First-principles data

Calculations on Ge2As2Te5 (space group P-3m1) with DFT (LDA) (remark: doubtful: the gap is so narrow that the bands may be inverted) yield an effective mass of electrons of 0.08 m0.

With SevenNet-0 (machine-learned potential), we obtain for Pb2HfZrO6 (space group P4/mmm) (remark: without LO-TO splitting) a highest phonon wavenumber at q = 0 (without LO–TO splitting) of 737 cm-1.

With PET-OMat-S+D3(BJ) (machine-learned potential), we obtain for Bi4Sb2Te9 (space group C2/m) a lowest zone-center optical phonon frequency (negative if imaginary) of 26.94 cm-1.

With DFT-r2SCAN, we obtain for K2PdC2 (space group P-3m1) (-1.5% (10-10) biaxial strain) a mean atomic volume of 23.4 Å^3/atom.

With rigid-ion Morse (force field), we obtain for ordered Mg0.5Zn0.5O (space group C2/m) a relative energy E_rel (reference: Cmmm ordering) of 0.719 meV atom⁻¹.

Calculations on MnFePt2 (space group I-4m2) with DFT-PBEsol (remark: not the ground state) yield a formation enthalpy of -0.18 eV/atom.

With DFT-PBEsol, we obtain for Zr2Al (space group I4/mcm) a mass density of 5.694 g/cm3, an average nearest-neighbor distance of 2.816 Å, a unit-cell parameter a of 6.759 Å, a lattice constant c of 5.348 Å and a mean distance d_avg of the 10 nearest atoms from the Al site of 2.852 Å. Measurements on Zr2Al (I4/mcm) find a = 6.854, c = 5.501 Å (powder, X-ray diffraction). Measurements on Zr2Al (phase not stated) find a density of 5.654 g/cm³ (X-ray density).

With DFT-PBE, we obtain for PbHfO3 (space group Pnma) a theoretical lowest direct bandgap of 2.716 eV. In experiments on PbHfO3 (perovskite, Pbam), the band gap is 3.4 eV (optical measurement).

With DFT-PBE, we obtain for WRuIr2O8 (space group Pmmm) (-3% (001) biaxial strain) a longest Ru bond length in the first coordination shell of 2.004 Å and an out-of-plane strain normal to (001) of 1.679 %.

With DFT-PBEsol, we obtain for MnNiAsBr (space group P3m1) a magnetic moment of 0.75 μ_B/atom.

With vdW-DF-cx, we obtain for ordered Sn0.5Si0.5O2 (space group C2) (+1.5% (100) biaxial strain) an effective mass of electrons of 0.68 m0.

With DFT-r2SCAN, we obtain for B2 RuAl (space group Pm-3m) (+1.5% (001) biaxial strain) a D(E) averaged from about 0.2 eV below to about 0.2 eV above EF of 0.756 states/eV per atom, a ⟨vF⟩ of 5.773 10⁵ m/s, an E(ε) − E(0) of 6.444 meV atom⁻¹ and a half-trace of the in-plane stress tensor (compression negative) of 5.262 GPa.

Calculations on AgCuSn2 (space group P-3m1) with MS2 yield a D(E) averaged from about 0.4 eV below to about 0.4 eV above EF of 0.330 states/eV per atom.

With r2SCAN+D3(BJ), we obtain for ordered Hf0.2Ti0.8N (space group R-3m) (+0.75% [11-20] uniaxial strain) a D(E) averaged from about 0.2 eV below to about 0.2 eV above EF of 0.406 states/eV per atom.

Calculations on Ag3Cu3Sn2 (space group Pm) with PET-OMAD-S (machine-learned potential) yield a lowest zone-center optical phonon frequency (negative if imaginary) of 58.07 cm-1.

With PET-OMat-S (machine-learned potential), we obtain for PbGe2Si7 (space group R3m) an elastic constant C44 of 29.97 GPa.